DFT results

According to HSE06+D3, C8H6N2O2S4 (P-1) (at 4 GPa) has a lattice constant a of 4.483 angstrom, a lattice parameter c of 9.677 angstrom, a volumetric mass density of 2.094 g cm⁻³, a nearest-neighbor distance averaged over all atoms of 1.289 angstrom, a minimum distance from S to its nearest neighbors of 1.625 angstrom and a longest S bond length in the first coordination shell of 1.735 angstrom. As measured, C8H6N2O2S4 (P-1) has a = 4.733, b = 5.627, c = 10.879 Å (single crystal, 298 K, single-crystal X-ray diffraction, on the paper's own axes).